DFT results

AlCuTi2 [P4/mmm] | PET-OMAD-S (machine-learned potential) | elastic constant C44 87.79 GPa | Poisson's ratio (Hill average) 0.349 | longitudinal speed of sound in a polycrystal 5.673 km/s | transverse speed of sound in a polycrystal 2.732 km/s | elastic Debye temperature 372.9 K
fluorite calcium fluoride | PBE+D3 | volume 13.9 Å³/atom; vs measured: volume 13.59 Å³/atom (diffraction)
zircon-type scandium phosphate [I4_1/amd] | DFT-HSE06 | calculated smallest direct gap 7.135 eV
rorisite (CaFCl) [P4/nmm], +3% biaxial strain in the (001) plane | WC (remark: doubtful) | hole mass (harmonic mean over directions) 1.577 m_e
Zn3STe2 [I-4m2] | PBEsol+D3 | volume 24.0 Å³/atom
BInPSb [P3m1] | DFT-PBEsol | bulk modulus 77 GPa
zincblende cadmium selenide [F-43m], P = 3 GPa | PET-OMat-S (machine-learned potential) | volume 28.2 Å³/atom; vs measured: CdSe (P63mc) at ambient pressure: volume 28.05 Å³/atom (diffraction)
AlCuPt [P3m1] | DFT-r2SCAN | bulk modulus 165 GPa
C2HfNb [P4/mmm], superlattice with a 1 + 1 repeat | DFT-r2SCAN | phonon-limited resistivity at 300 K 23.1 μΩ cm
BaSn5 [P6/mmm] | DFT (LDA) | formation energy -0.27 eV/atom
HfNi2 [Fd-3m], with the lattice vectors of HfW2 | TPSS (remark: doubtful) | density of states within about 0.2 eV of the Fermi level 0.719 states/eV per atom
GaN3ScY [P3m1] | rSCAN | calculated band gap 1.18 eV